First-principles data

1. fergusonite-type calcium molybdenum oxide, Sc(Mo), substitution level 1/4: DFT (PBEsol) ΔE_sub 4.38 eV
2. bridgmanite (MgSiO3) [Pnma], Na substituting for Mg, 1 in 8: r2SCAN+rVV10 total magnetization of the cell 1 μB, max. atomic spin moment ms 0.107 μB
3. Mg2SeIBr [C2/m]: HSE06+D3(BJ) (remark: doubtful: it includes the strain energy of another functional's geometry) formation energy referenced to the P-3m1 phases of Mg2SeI2 and Mg2SeBr2 0.325 meV/atom
4. Mn-Ga-Al compound Mn3Ga2Al2, thin (100)-oriented layer, roughly 8 angstroms thick, using the ordered phase's crystallographic axes, outermost aluminum atoms replaced by thallium: DFT-LDA density of states within about 0.2 eV of the Fermi energy 0.665 states/eV per atom, spin polarisation near the Fermi level -29.67 %, max. atomic spin moment ms 3.496 μB
5. ZrFeNiSi2 [I-4m2]: rev-vdW-DF2 density of states within about 0.4 eV of the Fermi energy 0.618 states/eV per atom
6. Pt-In compound Pt3In2 [#194]: DFT (PBEsol) density of states within about 0.4 eV of the Fermi energy 0.224 states/eV per atom
7. Pd-Au compound Pd13Au3 [#38]: r2SCAN meta-GGA unit cell dimension a 7.868 Å, b-axis length 7.915 Å, c-axis lattice parameter 7.922 Å
8. titanium vanadium oxide TiVO4 [#51], (100) face, d_slab = 3.8 Å: r2SCAN meta-GGA surface formation energy 0.57 J/m^2
9. Zr-Pd-Al compound Zr3Pd2Al [#123], (110) face, d_slab = 8.5 Å: HSE06 hybrid DFT work function 3.83 eV
10. B2 LaTl, (110) face, d_slab = 13.9 Å: r2SCAN+SOC density of states within about 0.2 eV of the Fermi energy 0.948 states/eV per atom
11. Mo-Rh compound MoRh7 [#225], neutral V(Rh) (next to 2 Mo and 10 Rh), 32-atom simulation cell: HSE06 hybrid DFT density of states within about 0.4 eV of the Fermi energy 0.782 states/eV per atom
12. Nb4MoS10 [R3m], neutral Nb vacancy (site 4 of 4), 45-atom cell: rev-vdW-DF2 density of states within about 0.4 eV of the Fermi energy 0.492 states/eV per atom
13. Ni-Au-Sn-Bi compound Ni3AuSn2Bi [#1]: DFT (PBEsol) mean atomic volume 17.6 Å3/atom
14. indium sulphide [#167], Bi(S), substitution level 1/18: r2SCAN+D3(BJ) (remark: doubtful: the moment doesn't fit the electron count, so bands are partly filled on this k-mesh) total magnetization of the cell 0.750 μB, max. atomic spin moment ms 0.210 μB
15. Sc2PBi [#166], (11-20) face, d_slab = 9.5 Å: DFT (PBEsol) work function 4.09 eV
16. Fe, (0001) film, about 8 Å thick, with Ag for the outermost Fe: DFT (PBEsol) work function 4.90 eV
17. Nb5Ir4Zn [P4/mmm], V substituting for Nb (site 2 of 3), 1 in 20: r2SCAN meta-GGA ΔE_sub 0.26 eV
18. MnBiAsO5 [#2], Cr(Mn), substitution level 1/4: PBEsol+DMFT highest long-lived on-site d-electron moment in the paramagnetic (PM) phase 4.855 μB, maximum equal-time d-shell moment 4.870 μB
19. HfZrAsP [#187], Se(P), substitution level 1/8: SG4 (remark: doubtful: it includes the strain energy of another functional's geometry) ΔE_sub 0.78 eV
20. potassium copper niobium selenide K2CuNbSe4 [#70], (010) face, d_slab = 6.7 Å: HSE06 hybrid DFT calculated direct band gap 2.684 eV
21. rubidium potassium zinc germanide Rb3KZn2Ge2 [#6], neutral H(i), 32-site supercell, all Δμ = 0 relative to the elemental phases: DFT (PBEsol) formation energy 0.26 eV
22. Ca-Mg-Pd compound CaMg4Pd2 [#136], (001) face, d_slab = 4.4 Å: r2SCAN+rVV10 work function 3.39 eV
23. Al6N2P3As [#8], Pb(Al) (site 6 of 6), substitution level 1/18: r2SCAN+rVV10 ΔE_sub 3.47 eV
24. α-trisilicon tetranitride, Te(Si) (site 2 of 2), substitution level 1/12: TM calculated maximum gap around the Fermi energy 2.164 eV, calculated HOMO-LUMO gap 2.164 eV [measured: undoped Si3N4 (P31c): optical gap 5.6 eV (powder, diffuse reflectance edge)]